At the r²SCAN level, intermetallic Ca2Pt2Cu [Immm] shows a net magnetic moment μ of 0.0 μB/atom. According to HSE06, K2Zn6O7 (potassium zinc oxide) [P42/mnm] has a calculated electronic band gap of 2.5 eV. At the r²SCAN level, CdAlSbTe [R3m] shows a ρ of 5.04 g/cm3, a signed distance to the hull of all other phases (positive above) of 18 meV/atom and an atomization energy per atom of 2.77 eV atom⁻¹. According to r²SCAN, BiO2 (bismuth oxide) [C2/c] has a calculated Kane energy at the minimum direct band gap of 0.06 eV. According to HSE06, CuPt-ordered GaAlAs2 [R3m] (temperature: 100) has a phonon thermal conductivity in the direction of highest conductivity at 100 K from HSE06 Boltzmann transport calculations of 206.27 W m-1 K-1, an isotopically pure mean κL at 100 K (HSE06, BTE) of 214.99 W m-1 K-1, a 4ph share of the total scattering rate of heat-carrying phonons at 100 K (HSE06 phonon BTE) of 2.1 %, a Λ at κ_cum/κL = 0.5 (HSE06 phonon BTE, 100 K) of 1495.0 nm, a lattice thermal conductivity along the a axis at 100 K from the Boltzmann transport equation with HSE06 of 206.27 W m-1 K-1 and a b-axis lattice thermal conductivity at 100 K (HSE06, phonon BTE) of 206.27 W m-1 K-1. According to r²SCAN, the (11-21) face of ScIrGe (scandium iridium germanide) [P-62m] has a surface energy per unit area of 1.7 J m⁻². At the r2SCAN+U level, CuHgMn2O6 (copper mercury manganese oxide) [P-1] shows an elastic shear modulus of 38 GPa and a modulus of elasticity of 107 GPa. At the r²SCAN level, the (001) surface of Mg4Ag3 [I4/mmm] shows a surface energy per unit area of 0.8 J m⁻². At the Boltzmann equation in the hybrid HSE06 level, CsNiAsO4 [R-3] shows a wave-like tunneling fraction of κL at 300 K from the Boltzmann transport equation with HSE06 of 6.28 % and a HSE06 mean relative line width of the phonon modes at 300 K from the Peierls-Boltzmann equation of 1.98 %. At the HSE06 level, Cu2MoO5 (copper molybdenum oxide) [C2/m] shows a calculated lowest direct bandgap of 3.26 eV, a calculated band gap including spin-orbit coupling of 3.18 eV, a ρ of 4.57 g/cm3 and a signed distance to the hull of all other phases (positive above) of 24 meV/atom. At the r²SCAN level, Pd5AlSb [P4/mmm] shows a mean atomic volume of 16 Å3/atom. Experiment gives CaSc2O4 (Pnma) a density of 3.89 g/cm³. According to PBE0, CaSc2O4 (calcium scandium oxide) [Cmcm] has a calculated lowest direct bandgap of 5.48 eV, a ρ of 3.89 g/cm3 and a signed distance to the hull of all other phases (positive above) of 17 meV/atom. According to Boltzmann equation in r2SCAN, with N's mass set to 30.6, Sr3GeN3 [R-3] (temperature: 300, mass of: N, mass: 30.6) has a wave-like tunneling fraction of the lattice thermal conductivity at 300 K from the Boltzmann transport equation in r2SCAN with the mass of one element altered of 6.58 %, a r2SCAN BTE 4ph share of heat-carrying phonon scattering at T = 300 K with mass substitution on one element of 4.4 %, a mean free path Λ50 at which the normalized cumulative κ_lat reaches 0.5 (r²SCAN BTE, one element's mass modified, T = 300 K) of 39.4 nm, an a-axis lattice thermal conductivity κ_lat at 300 K with mass substitution on one element (r2SCAN, phonon BTE) of 3.85 W m-1 K-1, a b-direction κph at 300 K from the Peierls–Boltzmann equation at the r²SCAN level, with one element assigned a different atomic mass of 3.85 W m-1 K-1 and a κph ∥ c (300 K, phonon BTE, DFT-r2SCAN, modified mass for one element) of 3.51 W m-1 K-1. According to r²SCAN, La4B2N5 [C2/m] has a width of the transparency window above the lowest plasmon of 0.04 eV, a width of the spectral range with hyperbolic behavior of 0.51 eV, a chroma C* of 3, a CIE 1976 lightness (L*) of 56, a CIE a* of -1 and a yellowness (b*) of -2. At the r²SCAN level, intermetallic Dy6Ni2Sn [Immm] shows a width of the spectral range with hyperbolic behavior of 0.00 eV, a chroma C* of 3, a CIE 1976 lightness (L*) of 77, a CIE a* of 3, a yellowness (b*) of 2 and a minimum ħω_p over polarizations of 1.55 eV. According to r2SCAN+U, Ba2Sr6MnTi7O24 [Cmm2] has an ω_max(Γ) without LO-TO splitting of 824 cm⁻¹, a fraction of the total IR intensity in the strongest line of 23 %, an integrated intensity of the strongest infrared band of 18848 km/mol per formula unit and a total integrated infrared absorption intensity per unit volume of 167.32 km/mol per Å³. According to r2SCAN+rVV10, the (01-15) face of Sb8S3 [R-3m] has a work function of 4.5 eV. At the HSE06+D3 level, CsLi2BS3 [Pnma] shows a ΔHf of -1.2 eV atom⁻¹. At the Ziman's formula (on r2SCAN's electron-phonon coupling, with PBEsol's spin-orbit correction) level, intermetallic TaIr8 [I4/mmm] shows a (1/ρ)(dρ/dT) of the phonon-limited resistivity at 300 K in r2SCAN with any SOC correction of 0.358 % per K. At the r2SCAN+U level, GeVO4 [I41md] shows a net magnetic moment μ of 0.0 μB/atom. According to HSE06+D3, Zr3O3N2 [Cmcm] has a mean atomic volume of 14 Å3/atom. At the PBEsol level, ZnGeAsP [I212121] (temperature: 300) shows a κ_lat,c (300 K, BTE, PBEsol) of 19.43 W m-1 K-1. According to r2SCAN+rVV10, Cu2AsS4 [I-42m] has a mean atomic volume of 19 Å3/atom. At the G0W0 from r2SCAN, before the exciton level, SrHf(BO3)2 [R-3] shows a calculated Eg (G0W0, no excitonic correction) of 8.12 eV. According to r²SCAN, the (104) surface of TiTa6W5 [Amm2] has a surface energy per unit area of 3.1 J m⁻². In the lab, Li2NiO2 (Immm) shows a volume of 9.39 Å³/atom (diffraction). At the HSE06 level, 1T-Li2NiO2 shows a mean atomic volume of 8 Å3/atom. At the r2SCAN+rVV10 level, DyPt2Ge2 (dysprosium platinum germanide) [I4/mmm] shows a degree of current spin polarization (negative when minority-spin dominated) of 0.00 %, a r.m.s. velocity on the Fermi surface of 6.04 10⁵ m/s, a smallest principal value of the plasma frequency tensor of 4.83 eV, a resistivity × mean free path (ρλ) of 11.7 10⁻¹⁶ Ω m², a product of bulk resistivity and mean free path along the most favourable axis of 9.5 10⁻¹⁶ Ω m² and a ρ0λ along the worst transport axis of 13.3 10⁻¹⁶ Ω m². At the r²SCAN level, the (30-31) face of intermetallic CaCdPb [P-62m] shows a surface energy per unit area of 0.7 J m⁻². At the r2SCAN, from the Fermi surface level, Mg4In2N [I41/amd] shows a mean plasma energy ħω_p of 3.76 eV. At the r2SCAN, with independent particles level, intermetallic CaMn2Al10 [Fmmm] shows an Im(ñ) of the film at 248 nm of 2.96 and a refractive index n of the film at 248 nm of 1.05. At the r2SCAN+rVV10 level, As4O5Cl2 [P21/c] shows a calculated electronic band gap of 3.6 eV. At the r²SCAN level, intermetallic Pr7Pt3 [P63mc] (remark: 4f moments left out) shows a net magnetic moment μ of 0.0 μB/atom.